Simulation summary

crystal; symmetry; system; measured; theory; remark; result
Ti10TaNbSb4; I-42m; -; -; r²SCAN-L; doubtful: it includes the strain energy of another functional's geometry; mixing energy relative to Ti5TaSb2 and Ti5NbSb2 in the P-4m2 structure -0.545 meV/atom
MgPd5Bi; P4/mmm; neutral Mg interstitial, 28 atoms per supercell; -; TM; -; N(E) within ~0.4 eV of E_F 0.372 states/eV per atom
ScCo; Pm-3m; -; volume 15.55 Å³/atom (diffraction); PET-OMat-S+D3(BJ) (machine-learned potential); -; mean atomic volume 15 Å3/atom
Sr3Au2; R-3; Ga substituting for Au, 1 in 12; -; optB88-vdW; doubtful: it includes the strain energy of another functional's geometry; energy of substitution 1.1 eV
Fe3Ir; -; (100) film, about 8 Å thick ({0001} on the underlying hexagonal axes), with Co for the outermost Fe; -; r²SCAN; -; "N(E) within ~0.2 eV of E_F 1.086 states/eV per atom; DOS spin polarization near E_F -18.44 %; largest atomic spin magnetic moment 2.691 μ_B"
NbWTi2C4; R-3m; neutral W-on-Nb antisite defect, 32 atoms per supercell; -; r²SCAN; -; N(E) within ~0.4 eV of E_F 0.333 states/eV per atom
Mg2SiO4; P-3m1; -; Mg2SiO4 (Pnma): volume 10.37 Å³/atom (295 K, diffraction); SevenNet-0+D3(BJ) (machine-learned potential); -; mean atomic volume 10 Å3/atom
Cs2BaI4; C2/m; neutral vacancy on the Cs sublattice, 28 atoms per supercell; -; r²SCAN; doubtful: the moment doesn't fit the electron count, so bands are partly filled on this k-mesh; "net μ_spin per cell 0.502 μ_B; largest atomic spin magnetic moment 0.142 μ_B"
Mg4NiO5 (100); C2/m; t_film = 8.6 Å; -; GGA-PBEsol; -; specific surface energy 3.1 J/m²
Ag2In (100); Pnma; t_film = 11.9 Å; -; HISS; -; E_vac − E_F 4.3 eV
W2B; I4/mcm; -; -; vdW-DF3-opt1; -; N(E) within ~0.4 eV of E_F 0.556 states/eV per atom
BeO; P4_2/mnm; substitutional H on the O site, on 1 of 32 sublattice sites; -; r²SCAN; -; energy of substitution 9.3 eV
Cu2ZrSTe2; C2/m; -; -; HSEsol; -; calculated band gap 0.9 eV
MgCd4S2Se3; Cm; substitutional Cl on the S site (next to 4 Cd), on 1 of 6 sublattice sites; -; WC; doubtful: it includes the strain energy of another functional's geometry; energy of substitution 0.5 eV
Al4TiGeO10; Amm2; Si substituting for Al (site 2 of 2), 8.33% Si; -; r²SCAN; -; "lattice constant a 9.587 Å; unit-cell edge length b 3.561 Å; lattice parameter c 9.340 Å; doped-site bond distance d_avg, averaged over the 6 nearest neighbours 1.822 Å; change in cell volume per atom -0.345 %"
Mg4NbPd5; P4/mmm; -; -; GGA-PBEsol; -; ΔH_f -0.6 eV per atom